{"formula": "CuGaGe2P4", "sg": "I-4", "case": "temperature: 300", "xc": "Boltzmann equation in r2SCAN", "mean lattice thermal conductivity in r2SCAN at 300 K [W/(m K)]": 50.4}
{"formula": "Ba2Hg2As", "sg": "R-3m", "xc": "r2SCAN, from the optical spectrum", "plasma energy of the free electrons [eV]": 2.37}
{"formula": "AgSnTeI", "sg": "P3m1", "xc": "HSE06 hybrid DFT", "calculated least direct gap [eV]": 1.51}
{"formula": "K3Au3As2 (potassium gold arsenide)", "sg": "R-3m", "xc": "r2SCAN meta-GGA", "density [g/cm³]": 6.43, "cohesive energy [eV/atom]": 2.90}
{"formula": "Cs2LuF5", "sg": "Cm", "xc": "r2SCAN meta-GGA", "formation energy [eV/atom]": -3.61}
{"formula": "GaGe2P", "sg": "R3m", "xc": "HSE06 hybrid DFT", "calculated least direct gap [eV]": 1.33, "density [g/cm³]": 4.71, "energy above competing phases [meV/atom]": 50}
{"formula": "KCuAu2S2", "sg": "P21/m", "xc": "r2SCAN meta-GGA", "static dielectric constant": 9.7}
{"formula": "antimony selenide bromide (SbSeBr)", "sg": "Pnma", "xc": "optB86b-vdW", "magnetic moment [μB/atom]": 0.00}
{"formula": "Pd2CuH2 (palladium copper hydride)", "sg": "I4/mmm", "xc": "DFT (PBEsol)", "logarithmic mean energy of the phonons that couple [meV]": 40.7, "London penetration depth without defects [nm]": 41, "coherence length without defects [nm]": 1288, "spread of the superconducting gap over the Fermi surface [%]": 120, "product of λ and the phonons' mean square energy [meV²]": 1369}
{"formula": "LiBi2SbO6", "sg": "P21/c", "xc": "r2SCAN meta-GGA", "magnetic moment [μB/atom]": 0.00}
{"formula": "LaAuZnAsP", "sg": "P3m1", "xc": "DFT (PBE)", "magnetic moment [μB/atom]": 0.00}
{"formula": "BaCdO2 (barium cadmium oxide)", "sg": "R-3m", "xc": "r2SCAN+rVV10", "volume [Å³/atom]": 23.2, "measured": "BaCdO2 (Pnma): volume = 16.86 Å³/atom (diffraction)"}